Computed values

When MnTl$_2$FCl$_3$ (Immm) is calculated with r²SCAN+rVV10 (remark: not the ground state), the magnetic moment is 0.71 μ_B/atom. When BiCoRh$_2$ (I4/mmm) (moments aligned ↑↑↓) is calculated with DFT-r2SCAN, the magnetic moment is 0.18 μ_B/atom. When AlCr$_3$Mn$_2$S$_8$ (R$\bar{3}$m) is calculated with DFT-r2SCAN, the magnetic moment is 0.07 μ_B/atom. When GaFeI$_6$ (Cm) (external pressure of 1 GPa) is calculated with mTASK, the magnetic moment is 0.62 μ_B/atom. When V$_3$TaHf$_2$C$_4$ (P$\bar{3}$m1) is calculated with WC, the magnetic moment is 0.20 μ_B/atom. We ran r²SCAN+D3(BJ)-ATM on V$_5$MgO$_{12}$ (C2) and found that its magnetic moment is 0.17 μ_B/atom. When Fe$_2$WCSn (P4/mmm) (-2% equibiaxial strain in (001)) is calculated with r²SCAN+rVV10, the magnetic moment is 0.77 μ_B/atom. When Ag$_2$U (Cmcm) is calculated with DFT-r2SCAN, the magnetic moment is 1.15 μ_B/atom. When NiIrFeV (Pmmm) (-0.5% equibiaxial strain in (001)) is calculated with DFT-r2SCAN (remark: doubtful), the magnetic moment is 0.43 μ_B/atom. When D03 Fe$_3$Ge (+2% equibiaxial strain in (110)) is calculated with HLE17, the magnetic moment is 1.84 μ_B/atom. In experiments on unstrained Fe3Ge (Fm-3m), the saturation moment per atom is 1.323 μB (saturation magnetisation). We ran DFT-PBEsol on LaLuRu2O6 (R3) and found that its magnetic moment is 0.20 μ_B/atom. We ran DFT-PBEsol on MnCuS$_2$ (P6$_3$/mmc) (at the lattice parameters of CuCoS$_2$) and found that its magnetic moment is 0.50 μ_B/atom. We ran r²SCANh on W2MoVTe8 (P3m1) (+1.5% biaxial strain in the (0001) plane) and found that its magnetic moment is 0.08 μ_B/atom. When GaCuMn$_4$C$_2$ (P$\bar{6}$m2) is calculated with DFT-r2SCAN, the magnetic moment is 1.29 μ_B/atom. We ran DFT-PBEsol on Co$_7$Mn (P$\bar{6}$m2) (remark: doubtful) and found that its magnetic moment is 0.79 μ_B/atom. When Ni$_8$Co$_2$Rh (C2/m) is calculated with DFT-r2SCAN, the magnetic moment is 0.94 μ_B/atom. We ran DFT-r2SCAN on Li$_3$Ni$_{12}$Co (P4/mmm) and found that its magnetic moment is 0.57 μ_B/atom. When MnAu$_2$SiSe$_4$ (I$\bar{4}$2m) is calculated with DFT-PBEsol, the magnetic moment is 0.62 μ_B/atom. We ran DFT (LDA) on Fe5Pt2 (C2/m) and found that its magnetic moment is 1.98 μ_B/atom. We ran DFT-r2SCAN on Zn$_6$Fe (Fm$\bar{3}$m) (+1% equibiaxial strain in (111)) and found that its magnetic moment is 0.21 μ_B/atom. When α-VSr$_2$O$_4$ (-0.75% equibiaxial strain in (001)) is calculated with DFT-PBEsol, the magnetic moment is 0.12 μ_B/atom. We ran DFT (LDA) on rock-salt PuSb (+2.25% equibiaxial strain in (001), other strain components zero) and found that its magnetic moment is 2.51 μ_B/atom. Experiment gives unstrained PuSb (Fm-3m) a saturation moment per atom of 0.34 μB (single crystal, 5 K, SQUID magnetization). We ran DFT (LDA) on Sn$_2$CoNiPd$_4$ (Pmmm) and found that its magnetic moment is 0.15 μ_B/atom. When Ag$_3$Ni$_5$ (Pmm2) is calculated with DFT-r2SCAN, the magnetic moment is 0.36 μ_B/atom. When NiMnCo$_5$Fe$_7$ (P4mm) is calculated with DFT-PBEsol (remark: doubtful), the magnetic moment is 2.06 μ_B/atom. We ran DFT-PBEsol on ScCo2 (Fd-3m) (spins ferromagnetic) and found that its magnetic moment is 0.49 μ_B/atom. When InAu$_2$Gd$_2$ (P4/mbm) is calculated with HSE12s, the magnetic moment is 2.99 μ_B/atom. We ran r²SCAN+rVV10 on Ni$_5$CoFeMn (Amm2) and found that its magnetic moment is 1.46 μ_B/atom. We ran DFT-PBEsol on Ni$_4$VZr$_2$Si$_4$ (Imm2) and found that its magnetic moment is 0.07 μ_B/atom. When C$_{20}$H$_{14}$MnO$_{10}$ (P$\bar{1}$) is calculated with CAM-B3LYP, the magnetic moment is 0.11 μ_B/atom. We ran DFT-r2SCAN on MoFe2Pt3 (P4/mmm) (-2.4% biaxial strain in the (001) plane, other dimensions held) and found that its magnetic moment is 1.19 μ_B/atom. When Tl$_2$Fe (I4$_1$/amd) is calculated with DFT-PBEsol, the magnetic moment is 0.74 μ_B/atom.